First-principles data

Q: What does r²SCAN0 give for Ge3As4 (P-43m)?
A: The computed band gap is 1.40 eV.

Q: What does MACE-MPA-0 (machine-learned potential) give for TaW4Ti (Cmm2)?
A: The energy of formation is -0.02 eV/atom.

Task: estimate the PBEsol result for MgTa2C (R-3m).
Answer: resistivity times mean free path, ρλ (mean over directions) 25.19 10⁻¹⁶ Ω m², resistivity times mean free path, ρλ (in the basal plane) 26.09 10⁻¹⁶ Ω m², resistivity times mean free path, ρλ (along c) 23.56 10⁻¹⁶ Ω m², Poisson's ratio (Hill average) 0.316, longitudinal speed of sound in a polycrystal 4.630 km/s and transverse speed of sound in a polycrystal 2.404 km/s

Q: What does r2SCAN give for Fr4BiAsP4 (Fmm2)?
A: The hole mass (harmonic mean over directions) is 0.741 m_e.

Task: estimate the r2SCAN result for ZrV4W (F-43m).
Answer: volume 15.2 Å³/atom

Q: What does HSE06 give for SrMgAg2Ga2 (P-3m1)?
A: The volume is 22.4 Å³/atom.

In experiments on PdCd (P4/mmm), the volume is 16.64 Å³/atom (diffraction).
Q: What does vdW-DF3-opt1 give for PdCd (Pmma)?
A: The volume is 16.7 Å³/atom.

Task: estimate the HSE06+D3(BJ) result for LuBi3O4Br4 (I4mm).
Answer: energy of formation -1.75 eV/atom

Task: estimate the HSE06 result for Y2Se3 (C2/m).
Answer: computed band gap 2.06 eV

Task: estimate the vdW-DF3-opt1 result for Li2ScGaSe4 (I-4).
Answer: hole mass (harmonic mean over directions) 1.240 m_e

Q: What does AM05 give for Y3SiC (Pm-3m)?
A: The density of states within about 0.2 eV of the Fermi level is 0.410 states/eV per atom.

Q: What does PBEsol give for Ba3CaFeRuO9 (P3m1) (remark: doubtful: two programs disagree under PBEsol)?
A: The net moment is 0.00 μB/atom.